First-principles data

According to Boltzmann equation in the hybrid HSE06, with S's mass set to 126, tetragonal Ho$_5$CuS$_4$ (space group I4/m) (temperature: 300, mass of: S, mass: 126.0) (remark: without scattering by electrons; metallic, and in good metals electrons carry most of the heat; the lattice part leaves out scattering by electrons, so may be too high) has an average κ$_L$ at room temperature (HSE06 BTE, one element's mass modified) of 13.44 W/m·K, a κ$_L$ along the highest-κ$_L$ direction with one element's mass modified (BTE, HSE06, 300 K) of 16.03 W/m·K, a lowest directional κ$_L$ at room temperature from the HSE06 phonon Boltzmann transport equation with one element's mass modified of 12.15 W/m·K, a ratio of maximum to minimum directional lattice thermal conductivity at room temperature from the Boltzmann transport equation with HSE06 and a modified atomic mass for one element of 1.32, a HSE06-BTE mean phonon thermal conductivity κ$_{ph}$ at room temperature with no isotope disorder and the mass of one element substituted of 13.56 W/m·K and a HSE06 phonon BTE thermal conductivity in the a direction at room temperature with a modified mass for one atomic species of 12.15 W/m·K.

According to an independent-particle absorption spectrum (r²SCAN+rVV10, shifted to G0W0's gap), chalcopyrite magnesium germanium arsenide has an optical absorption edge taken at α = 1 μm⁻¹ of 1.96 eV, an IPA birefringence Δn(0) in the static limit of 0.062, a polarization-dependent absorption edge shift of 0.22 eV, a long-wavelength refractive index (IPA) of 3.06, an ε$_∞$ (IPA) of 9.39 and a calculated absorption onset relative to the band gap of 0.19 eV.

At the DFT (r2SCAN) level, a (112)-oriented tetragonal Nb$_4$CoSi surface (space group P4/mcc) (non-spin-polarized) shows an E$_{surf}$ of 2.60 J m⁻².

According to hybrid DFT (HSE06), monoclinic CuNiV$_4$O$_{12}$ (space group C2) (remark: without scattering by spins) has a κ$_{ph}$(300 K) along a from HSE06 Boltzmann transport calculations of 2.10 W/m·K, a HSE06 phonon thermal conductivity in the b direction at room temperature from Boltzmann transport theory of 2.17 W/m·K, a HSE06 lattice thermal conductivity κ$_{lat}$ in the c direction at room temperature from the phonon Boltzmann equation of 2.91 W/m·K, an isotopically pure mean κ$_L$ at room temperature (HSE06, BTE) of 2.32 W/m·K and a largest principal value of the lattice thermal conductivity tensor at room temperature (HSE06, phonon BTE) of 2.94 W/m·K.

At the DFT (r2SCAN) level, orthorhombic yttrium trifluoride shows a bulk modulus of 123 GPa.

At the r²SCAN+rVV10 level, hexagonal LaPdIn (space group P$\bar{6}$2m) shows a magnetization M of 0.00 μ_B/atom.

At the DFT (r2SCAN) level, tetragonal Al$_4$Sb$_3$As (space group I$\bar{4}$2m) shows a G of 35 GPa and an elastic modulus of 88 GPa.

At the r²SCAN+rVV10 level, a (001)-oriented tetragonal La$_2$InTe surface (space group P4/mmm) shows a WF of 4.36 eV.

At the r²SCAN+U level, NiGeO4 (space group I41md) shows a volumetric mass density of 6.02 g/cc, an energy above the convex hull of competing phases of 167 meV per atom and a density of states at the Fermi level of 0.02 per eV per atom.

At the DFT (r2SCAN) level, orthorhombic La$_2$Ru$_3$Ge$_5$ (space group Ibam) shows a volumetric mass density of 8.40 g/cc, an energy above the convex hull of competing phases of 14 meV per atom, a cohesion energy of 5.30 eV per atom and a density of states at the Fermi level of 0.18 per eV per atom.

Measurements on Na2SeO4 (Fddd) find a volume of 13.94 Å³/atom (diffraction). According to r²SCAN+rVV10, monoclinic sodium selenate (space group P2$_1$/c) has a volume of 11.7 Å^3/atom.

According to r²SCAN+rVV10, tetragonal Cu$_2$BeGeTe$_4$ (space group I$\bar{4}$2m) (temperature: 300) (remark: without scattering by electrons) has a phonon thermal conductivity κ$_{ph}$ in the direction where it is highest, from the Boltzmann equation with r2SCAN at room temperature of 15.58 W/m·K, an isotropic average of the lattice thermal conductivity tensor at room temperature without isotopic disorder (phonon Boltzmann equation, r2SCAN meta-GGA) of 15.32 W/m·K, an a-axis lattice thermal conductivity at room temperature (r2SCAN, phonon BTE) of 15.58 W/m·K, a lattice thermal cond. κ$_{latt}$ ∥ b (T = 300 K, r2SCAN, Boltzmann eq.) of 15.58 W/m·K and a r2SCAN BTE lattice thermal conductivity along c at room temperature of 13.23 W/m·K.

At the r²SCAN+U level, infinite-layer SrFeO2 (space group P4/mmm) shows a formation energy from the elements of -2.31 eV per atom.

Measurements on Fe2O(PO4) (C2/c) find a volume of 11.10 Å³/atom (diffraction). At the r²SCAN+U level, monoclinic Fe$_2$O(PO$_4$) (space group C2/c) shows a volume of 11.2 Å^3/atom.

According to DFT (r2SCAN), cubic RhSbS (space group P2$_1$3) has a clamped-ion permittivity ε$_∞$ computed with the r2SCAN functional of 17.52.

Experimentally, Sr2GeS4 (P21/m) has a density of 3.56 g/cm³ (monoclinic, calculated from X-ray cell). According to DFT (r2SCAN), monoclinic Sr$_2$GeS$_4$ (space group P2$_1$/m) has a volumetric mass density of 3.52 g/cc, an energy above the convex hull of competing phases of -43 meV per atom and a cohesion energy of 4.39 eV per atom.

At the Boltzmann equation in PBEsol level, orthorhombic BaZnCl$_4$ (space group Pbcn) (temperature: 300) shows an average lattice thermal conductivity at room temperature from the Boltzmann transport equation (PBEsol) of 0.69 W/m·K, a lowest directional κ$_L$ at room temperature from the PBEsol phonon Boltzmann transport equation of 0.56 W/m·K, a PBEsol-BTE phonon thermal conductivity anisotropy factor (maximum/minimum) at room temperature of 1.53, an average phonon linewidth-to-frequency ratio at room temperature from the Boltzmann transport equation with PBEsol of 5.70 % and a ratio of off-diagonal to total phonon thermal conductivity at room temperature in a PBEsol BTE calculation of 28.00 %.

At the r²SCAN+U level, In2VO5 (space group Pna21) shows a calculated lowest direct bandgap of 1.15 eV and a calculated band-gap energy (incl. SOC) of 0.78 eV.

According to DFT (r2SCAN), monoclinic Ba$_3$SeO$_6$ (space group C2/m) has a volumetric mass density of 6.15 g/cc, an energy above the convex hull of competing phases of 2 meV per atom and a cohesion energy of 4.79 eV per atom.

At the r²SCAN+rVV10 level, trigonal In$_3$Te$_2$ (space group P$\bar{3}$m1) shows a formation energy from the elements of -0.22 eV per atom.

According to DFT (r2SCAN), orthorhombic Ti$_2$NbSnN (space group Cmcm) has a ρ$_{ph}$(300 K) along the most conductive axis of 41.69 uOhm cm.

According to HSE06 with spin-orbit coupling where it matters, at 300 K, chalcopyrite MgSnAs$_2$ (carriers: electrons) has an electron density-of-states effective mass (HSE06) of 0.09 m₀.

At the Boltzmann equation in the hybrid HSE06 level, In4SbP3 (space group Amm2) (temperature: 300) shows a mean phonon thermal conductivity at room temperature from Boltzmann transport with the HSE06 hybrid functional of 17.39 W/m·K, a κ$_L$ along the lowest-κ direction at room temperature (HSE06, BTE) of 15.59 W/m·K, a lattice thermal conductivity anisotropy ratio κ$_{max}$/κ$_{min}$ at room temperature (BTE, HSE06) of 1.30, an average fractional linewidth Γ/ω at room temperature from the HSE06 phonon BTE of 0.54 % and a relative coherence contribution to the lattice thermal conductivity at room temperature (BTE, HSE06) of 0.27 %.

As measured, CoSi2 (Fm-3m) has a plasma energy of 5.8 eV (optical). According to PBEsol, from the optical spectrum, fluorite-type CoSi2 (space group Fm-3m) (wavelength: 555, thickness: 200) has a plasma frequency of the conduction electrons of 6.46 eV.